HSEsol predicts that CuIr3Ti2Si4 (space group P-4m2) has a volume of 14.3 Å^3/atom. PET-OMat-S (machine-learned potential) predicts that Co2Fe2Si (space group R-3m) has an incompressibility of 191 GPa. r2SCAN+D3(BJ) gives CuCaO2 (space group Cmmm) a density of states N(E) averaged over approximately EF ± 0.2 eV of 0.274 states/eV per atom. GGA-PBEsol predicts that Zn2Cu9Ge (space group P4/mmm) has a lowest Γ-point phonon frequency excluding acoustic modes (imaginary reported as negative) of 89.84 1/cm. PET-OMat-S (machine-learned potential) predicts that Zr2MnZn (space group P4/mmm) (at 2.5 GPa) has a volume of 17.0 Å^3/atom. GGA-PBEsol gives Sc5SiS4 (space group I4/m) a volume of 17.6 Å^3/atom. GGA-PBEsol predicts that CoNi4Ag3 (space group P4mm) has a formation energy from the elements of 0.21 eV atom⁻¹. In experiments on CdSe (P63mc), a = 6.05 Å and the density is 5.74 g/cm³ (300 K). HSE predicts that wurtzite CdSe has a lattice parameter a of 4.348 Å, a unit cell dimension c of 7.088 Å, a volumetric mass density of 5.478 g/cm3, a mean distance to the closest neighbouring atom of 2.659 Å, a minimum distance from Se to its nearest neighbors of 2.659 Å and a maximum first-shell Se–neighbour separation r_max of 2.665 Å. MACE-MPA-0 (machine-learned potential) gives Y2Pt3PdGa2 (space group P3m1) an elastic modulus C44 of 47.47 GPa, a Poisson's ratio (Hill) of 0.324, a polycrystalline longitudinal sound velocity of 4.031 km s⁻¹, a polycrystalline shear wave velocity of 2.057 km s⁻¹ and an elastic Debye temperature θD of 256.4 K. r²SCAN predicts that Hg3Cd3Sn2Se2Te6 (space group P1) has a formation energy from the elements of -0.30 eV atom⁻¹. As measured, unstrained Cr2FeS4 (Fd-3m) has a volume of 17.85 Å³/atom (diffraction). GGA-PBEsol gives Cr2FeS4 (space group Fd-3m) (ε_[001] = +0.5%, uniaxial) a volume of 16.3 Å^3/atom. r2SCAN+D3(BJ) predicts that SnZr2SSe5 (space group Cm) has a computed energy band gap of 0.23 eV.